Formula	Space group	Functional	Remark	Result	experiment
Sb4Se3S3	Pmc21	HSE06	-	calculated least direct gap 1.60 eV; calculated band gap with spin-orbit coupling 1.42 eV; calculated least direct gap with spin-orbit coupling 1.54 eV	Sb4Se3S3 (alloy, Pnma): band gap 1.33 eV (nanostructure, optical absorption)
Rb2K2ZnBi2	R-3m	HSE06	-	calculated least direct gap 1.07 eV; calculated band gap with spin-orbit coupling 0.59 eV; calculated least direct gap with spin-orbit coupling 0.59 eV	-
Y4CuO7	C2/m	HSE06	-	calculated least direct gap 3.65 eV	-
Rb2SrPbF6	Fm-3m	HSE06	-	calculated least direct gap 5.99 eV; calculated band gap with spin-orbit coupling 5.59 eV; calculated least direct gap with spin-orbit coupling 5.59 eV	-
Mn2UNpO8	Cmmm	HSE06	-	calculated least direct gap 1.37 eV	-
Ta2PdSe5	Cmcm	HSE06	-	calculated least direct gap 0.09 eV; calculated band gap with spin-orbit coupling 0.11 eV; calculated least direct gap with spin-orbit coupling 0.13 eV	-
Li2Pb2NpO6	P-3	HSE06	-	calculated least direct gap 3.33 eV	-
Rb3LaPm2Te6	C2/m	r²SCAN+rVV10	4f levels left out	calculated least direct gap 2.13 eV	-